Computed values

CdHg4STe4 in Imm2, no. 44 by PET-OMat-S+D3(BJ) (machine-learned potential) → volume 32.9 A^3/atom
O6Sn2V in C2/m, no. 12 by DFT-PBEsol → volume 11.8 A^3/atom
MgPd3Sc2 in P4/mmm, no. 123 by r2SCAN+D3(BJ) → volume 16.9 A^3/atom
Sc2Ti2CBi2 in I4/mmm by PET-MAD-S 1.6 (machine-learned potential) → volume 19.7 A^3/atom
Co3GeMoSi3 in P1, no. 1 by PET-OMat-S (machine-learned potential) → volume 12.5 A^3/atom
HgK4P2 in R-3m, no. 166 by PET-OMat-S (machine-learned potential) → volume 36.6 A^3/atom; vs observed: volume = 35.78 Å³/atom (diffraction)
In2Ga4Te3S3 in Cm by PET-OMat-S+D3(BJ) (machine-learned potential) → volume 26.5 A^3/atom
Ag4CaGe3ScSr in I2_12_12_1, no. 24 by DFT-PBEsol → volume 21.1 A^3/atom
As2CoRhS2 in P2_1, no. 4 by MACE-MPA-0 (machine-learned potential) → volume 15.8 A^3/atom
CuPt2NiAl4 in Pmmm by DFT-HSE06 → volume 13.4 A^3/atom
Bi4Ca4Cs2KRb in I4mm, no. 107 by PET-OMat-S (machine-learned potential) → volume 44.8 A^3/atom
Mo4S2Se5Te in Pm, no. 6 by SCAN+rVV10 → volume 20.6 A^3/atom
WO3 in P4/nmm by HSE12 → volume 13.8 A^3/atom; vs observed: volume = 13.83 Å³/atom (diffraction)
AsAu4CsPRb in F222, no. 22 by r2SCAN+rVV10 → volume 32.6 A^3/atom
HfTaSi in I4/mmm by vdW-DF-cx → volume 17.5 A^3/atom
Mg2NiO2S2 in Cmmm, no. 65 by DFT-r2SCAN → volume 13.2 A^3/atom